hexagonal CaAsPO₆ (space group P6̄c2) by DD-r2SCANH with spin-orbit coupling → theoretical band gap 8.17 eV
orthorhombic Ni₂Ga (space group Pnma) by DFT-r2SCAN → theoretical band gap 0.00 eV
monoclinic Cs₂TlCuO₂ (space group C2/c) by r2SCAN+U → theoretical band gap 0.91 eV
cubic Nd₂Hf₂O₇ (space group Fd3̄m) by DFT-HSE06 (remark: 4f levels left out) → theoretical band gap 5.52 eV; vs experiment: band gap 5.0 eV (single crystal, ultraviolet absorption)
monoclinic Cs₃SrBiZrTe₃ (space group P2₁) by DFT-HSE06 → theoretical band gap 1.96 eV
monoclinic BaWNF₅ (space group P2₁) by DFT-HSE06 → theoretical band gap 4.47 eV
rhombohedral ordered PbTe₀.₅Se₀.₂₅S₀.₂₅ (space group R3̄m) by DFT-HSE06 → theoretical band gap 0.94 eV
Be2Si2AsP3 (space group C2) by r2SCANh → theoretical band gap 1.75 eV
LiCu3HfTiO6 (space group C2) by DFT-HSE06 → theoretical band gap 2.84 eV
cubic Cd₃Sn (space group Pm3̄m) by r2SCAN+rVV10 → theoretical band gap 0.00 eV
KBiCl4 (space group P-1) by DD-r2SCANH with spin-orbit coupling → theoretical band gap 4.76 eV
triclinic Ba₅Ti₂N₆ (space group P1̄) by DFT-HSE06 → theoretical band gap 2.41 eV
orthorhombic K₂PtS₂ (space group Immm) by DFT-HSE06 → theoretical band gap 2.41 eV
Ca6ZrO8 (space group Fm-3m) by DFT-HSE06 → theoretical band gap 5.76 eV
orthorhombic OsAsS (space group Pbca) by DFT-HSE06 → theoretical band gap 1.71 eV; vs experiment: OsAsS (P21/c): optical gap 1.3 eV (298 K, approximate, diffuse reflectance)
orthorhombic LiGaSb₂ (space group Pca2₁) by DFT-HSE06 (remark: without spin-orbit coupling) → theoretical band gap 0.12 eV
rhombohedral KTlBi₂Te₄ (space group R3̄m) by DFT-HSE06 → theoretical band gap 0.97 eV
orthorhombic CdZn₂O₃ (space group Imm2) by DD-r2SCANH with spin-orbit coupling → theoretical band gap 2.01 eV
orthorhombic LaThSbSiO₄ (space group Pbcm) by DFT-r2SCAN → theoretical band gap 0.87 eV
tetragonal NaAlTe₂ (space group I4/mcm) by DFT-HSE06 → theoretical band gap 2.02 eV
orthorhombic MgAl₂GeN₄ (space group Cmc2₁) by DFT-r2SCAN → theoretical band gap 3.53 eV
Pb4La4Ti7O24 (space group P1) by r2SCANh → theoretical band gap 3.33 eV
tetragonal LiSiBS₄ (space group I4̄) by r2SCAN+rVV10 → theoretical band gap 3.35 eV
Na2CaTa2Nb2O8 (space group Amm2) by DFT-HSE06 → theoretical band gap 2.09 eV